DFT results

Pb5Bi2S8 [P-3m1] | HSE06 | computed direct gap E_g^dir: 0.93 eV | computed E_gap with SO coupling: 0.44 eV
BeRh5Sc2B2 [P4/mbm] | r²SCAN | average volume per atom: 12 Å3/atom
Li2MgBr4 [Cmmm] | r2SCAN+rVV10 | average volume per atom: 23 Å3/atom
Sn4Zr2HfSb2 [C2] | r²SCAN | average volume per atom: 23 Å3/atom
vacancy-ordered double perovskite Cs2TeBr6 [Fm-3m] | diffusion Monte Carlo on cohesion (with LDA's fixed nodes) | DMC cohesive energy: 2.56 eV per atom
Ba3SiO5 [I4/mcm] | r²SCAN | compression modulus: 83 GPa
Co5Fe4 [I4/mmm] | r²SCAN | compression modulus: 202 GPa
Si | r²SCAN | average volume per atom: 20 Å3/atom; vs expt.: volume 20.02 Å³/atom (diffraction)
orthorhombic BeSiN2 [Pna21] | diffusion Monte Carlo on cohesion (with LDA's fixed nodes, against r2SCAN) | ΔE_coh (DMC − DFT): -0.04 eV per atom
Be2MgTe3 [Cmc2_1] | r²SCAN | heat of formation: -0.6 eV per atom
Sr3SbBO3 [P63/mmc], (10-13) surface | r²SCAN (remark: may be polar) | surface energy γ: 0.9 J/m^2
Hf3Ca4O10 [Cmce] | r2SCANh | computed band gap E_g: 5.0 eV
W2TmRbO8 [C2/c] | HSE06 | heat of formation: -2.6 eV per atom
V3SrO7 [Pmmn] | HSE06 | highest magnetic moment on any atom: 0.69 μB | saturation magnetisation μ_0M_s: 0.00 T | energy of the lowest non-ferromagnetic order relative to the ferromagnetic state: -7 meV per magnetic atom
WBi2O6 [Aea2] | r2SCAN+U | D_calc: 9.23 g/cm³ | energy relative to the most stable decomposition products: -42 meV per atom; vs expt.: WBi2O6 (Pca21): density 9.5 g/cm³
BaZnOS [Cmcm] | HSE06 | computed direct gap E_g^dir: 3.76 eV